Simulation summary

Formula  Symmetry  Functional  Result  measured
rhombohedral HInSe₂  R3m  HSE  calculated min. direct gap 2.138 eV  -
4H-Cu  P63/mmc  PET-OMAD-S (machine-learned potential)  G_VRH 53.14 GPa; Hill-averaged Young's modulus 142.8 GPa; total energy with respect to the face-centered cubic phase 3.58 meV atom⁻¹; ν_VRH 0.344; polycrystalline longitudinal sound velocity 4.891 km/s; shear sound speed (polycrystalline) 2.388 km/s  Cu (Fm-3m): Poisson's ratio 0.35 (298 K), transverse speed of sound 2.27 km/s (298 K); Cu (fcc, Fm-3m): shear modulus 48 GPa; Cu (phase not stated): Young's modulus 121 GPa (75 K, storage modulus, DMA reference material), longitudinal speed of sound 4.76 km/s (bulk (plate) velocity, annealed)